First-principles data

crystal, space group, case, theory, remark, result, experimental value
trigonal La2CF2, P-3m1, -, PBEsol, -, calculated band gap 0.75 eV, -
cubic AcSCl, F-43m, (111) in-plane biaxial strain of +0.5%, r²SCAN, -, lowest optical phonon at the zone centre (negative if imaginary) 149.1 cm⁻¹; mean electronic relative permittivity 4.318; long-wavelength refractive index (mean over directions) 2.078; birefringence (extraordinary less ordinary index) 0.001, -
tetragonal Ni2AuCu3 intermetallic, P4/mmm, -, optB88-vdW, -, density of states within about 0.2 eV of the Fermi level 0.697 states/eV per atom, -
Zr2InAl, P4/mmm, -, r²SCAN, -, volume 20.6 Å³/atom, -
bixbyite In2O3, Ia-3, "+2.4% biaxial strain in the (001) plane, other dimensions held", HSE12s, -, calculated smallest direct gap 2.593 eV, "unstrained In2O3 (cubic bixbyite, Ia-3): band gap = 2.7 eV (single crystal, photoemission)"
trigonal MoCo2Au2 intermetallic, P-3m1, -, r²SCAN, -, lowest optical phonon at the zone centre (negative if imaginary) 27.49 cm⁻¹, -
monoclinic AgIn2NiBiSb, C2, external pressure of 2 GPa, MACE-MPA-0 (machine-learned potential), -, volume 21.9 Å³/atom, -
tetragonal Zr2SiPTe2, P-4m2, -, HSE06+D3(BJ), without LO-TO splitting, top optical phonon 393 cm-1, -
BeCd2Zn2S5, Imm2, -, HSE06, -, calculated smallest direct gap 2.876 eV, -
hexagonal Hf2Mn2Al3 intermetallic, P6/mmm, -, PBEsol, not the ground state, volume 15.7 Å³/atom, -
orthorhombic ordered Hf0.25Ti0.75N, Pmmm, -, PET-OMAD-S (machine-learned potential), without LO-TO splitting, top optical phonon 597 cm-1, -
monoclinic Sr2SnI6 (strontium tin iodide), C2/m, -, optB86b-vdW, doubtful: it includes the strain energy of another functional's geometry, energy of formation -1.67 eV/atom, -
ScTiCo4Al2, P4/mmm, -, MACE-MPA-0 (machine-learned potential), without LO-TO splitting, top optical phonon 359 cm-1, -
tetragonal BaPdInSn2 intermetallic, I4mm, -, rev-vdW-DF2, -, volume 27.2 Å³/atom, -
Zr4TiIn, P4/mmm, -, PBEsol, -, volume 21.1 Å³/atom, -
Rb2ZnGeS4, I-42m, -, PET-OMAD-S (machine-learned potential), -, elastic constant C44 12.22 GPa; Poisson's ratio (Hill average) 0.255; longitudinal speed of sound in a polycrystal 3.604 km/s; transverse speed of sound in a polycrystal 2.066 km/s; elastic Debye temperature 235.8 K, -